Simulation summary

crystal  measured  method  remark  result
PbSe(100) (Fm-3m) grown on CoF2(100) (P42/mnm)  -  r2SCAN+rVV10  -  ideal work of separation 0.316 J/m^2; shortest distance across the interface 2.86 Å; interfacial dipole -0.367 eV
interface between a-P2Zr2O9 and 4H-SiC  -  r2SCAN  a learned potential made the glass  gate dielectric density 3.29 g/cm³; optical dielectric constant of the insulator 2.89
P-43n Ag3PO4(110) on Fd-3m ZnAl2O4(110)  -  r2SCAN+rVV10 with HSE06 band edges  -  valence band offset (Ag3PO4 relative to ZnAl2O4) 0.993 eV; conduction band offset (Ag3PO4 relative to ZnAl2O4) -3.28 eV
Fm-3m KCl(110) on I4/mcm KInTe2(211), fit 2  -  r2SCAN+rVV10  -  ideal work of separation 0.294 J/m^2; shortest distance across the interface 2.60 Å; interfacial dipole -0.382 eV
P-3m1 Ag2F(01-11) on C2/m Ga2O3(100), fit 2  -  r2SCAN+rVV10  -  shortest distance across the interface 1.95 Å; interfacial dipole 0.0381 eV
NbC–InAs(100) interface  -  r2SCAN  -  specific interfacial energy 1.05 J/m^2
Ag(110) (Fm-3m) grown on Mo3Te4(01-12) (R-3)  -  r2SCAN+rVV10  -  ideal work of separation 1.05 J/m^2; shortest distance across the interface 2.71 Å; CPD -1.03 eV
AlF3(10-14) (R-3c) grown on CaCrO4(101) (I41/amd)  -  r2SCAN+rVV10  -  ideal work of separation 1.37 J/m^2; shortest distance across the interface 1.87 Å; interfacial dipole 2.52 eV
GeAsSe(001) (Pnna)/CaO(100) (Fm-3m) junction  -  r2SCAN+rVV10 with HSE06 band edges  -  valence band offset (GeAsSe relative to CaO) -0.360 eV; conduction band offset (GeAsSe relative to CaO) -3.39 eV
Al(110) (Fm-3m) contact on CeO2(110) (Fm-3m), lattice match 3  Al on CeO2: Schottky barrier for electrons = 0.62 eV (film, from 400-500 K data, MOS capacitor on p-Si, Schottky emission J-E)  r2SCAN+rVV10 with HSE06 band edges  this method failed a lab check: a barrier's change between two metals on one substrate  Schottky barrier to the conduction band 0.712 eV; Schottky barrier to the valence band 2.77 eV
MgBr2(0001) (P-3m1) grown on AlP(110) (F-43m)  -  r2SCAN+rVV10  -  ideal work of separation 0.164 J/m^2; shortest distance across the interface 3.59 Å; interfacial dipole -0.128 eV
ScS(100) (Fm-3m) contact on ZnS(110) (F-43m)  -  r2SCAN+rVV10 with HSE06 band edges  this method failed a lab check: a barrier's change between two metals on one substrate  Schottky barrier to the conduction band 0.865 eV; Schottky barrier to the valence band 2.54 eV
Ta2B(001) (I4/mcm) grown on ZnGa2O4(100) (Fd-3m)  -  r2SCAN+rVV10  -  shortest distance across the interface 2.03 Å; interfacial dipole -0.201 eV
β-(Al0.125Ga0.875)2O3/β-(Al0.625Ga0.375)2O3 heterojunction, strained to β-(Al0.125Ga0.875)2O3 (−201)  -  a dielectric-dependent hybrid with spin–orbit coupling  this method failed a lab check: barrier for holes  valence band offset (β-(Al0.125Ga0.875)2O3 relative to β-(Al0.625Ga0.375)2O3) 0.262 eV
AlGaAs2(100) (P-4m2) [zincblende (110)] grown on Mg2Sn(110) (Fm-3m)  -  r2SCAN+rVV10  -  ideal work of separation 0.822 J/m^2; shortest distance across the interface 2.60 Å; interfacial dipole 0.640 eV
CrB-type MnB  MnB (Pnma): volume = 8.59 Å³/atom (300 K, diffraction)  r2SCAN  -  V/N 8 Å^3/atom